Within r2SCAN+U, FeNaO₃ in Pm3̄m is found to have a volume of 10 A^3/atom.
Cs₂GeIF₅ in P6̄ was studied in DFT-r2SCAN, where its high-frequency dielectric constant ε∞ (r2SCAN) equals 2.25.
VOHBr in I4₁md was studied in PBE, unrelaxed, where its mean altermagnetic splitting ⟨ΔE⟩ (GGA-PBE) equals 0.031 eV, its max. AM spin splitting (DFT-PBE) equals 0.19 eV and its maximum local magnetic moment (PBE) equals 2.19 μB.
Within DFT-HSE06, PaOF₃ in Cmcm is found to have a calculated smallest direct gap of 5.08 eV.
Within HSEsol, Na₂RbAs in Pmmn is found to have a calculated smallest direct gap of 0.61 eV, a density of 2.77 g/cc and an E_hull (compound itself excluded from the hull) of 10 meV atom⁻¹.
Within DFT-HSE06, germanium dioxide in Cmcm is found to have a calculated smallest direct gap of 3.27 eV, a density of 5.64 g/cc and an E_hull (compound itself excluded from the hull) of 187 meV atom⁻¹. When GeO2 (rutile, P42/mnm) is measured, the band gap is 4.68 eV (10 K, optical absorption). When GeO2 (tetragonal, P42/mnm) is measured, the density is 6.3 g/cm³.
Be₂KCsO₃ in Cm was studied in r2SCAN+rVV10, where its magnetic moment per atom equals 0.0 μB/atom.
Cr₂AlLiN₄ in Pnnm was studied in DFT-r2SCAN, where its formation energy from the elements equals -0.9 eV/atom.
double perovskite MnNiPr₂O₆ was studied in DFT-r2SCAN, where its density equals 7.12 g/cc and its E_hull (compound itself excluded from the hull) equals -44 meV atom⁻¹.
Within r2SCAN+rVV10, Bi₂Mn₅Se₂ in P3̄m1 is found to have a volume of 24 A^3/atom.
NaSiBO₄ in I4̄ was studied in DFT-r2SCAN, where its magnetic moment per atom equals 0.0 μB/atom.
Pt₂PbTe₃ in P3̄m1 was studied in r2SCAN+rVV10, where its density equals 10.54 g/cc, its E_hull (compound itself excluded from the hull) equals -8 meV atom⁻¹, its cohesive energy of the solid equals 4.24 eV/atom and its N(EF) equals 0.45 per eV per atom.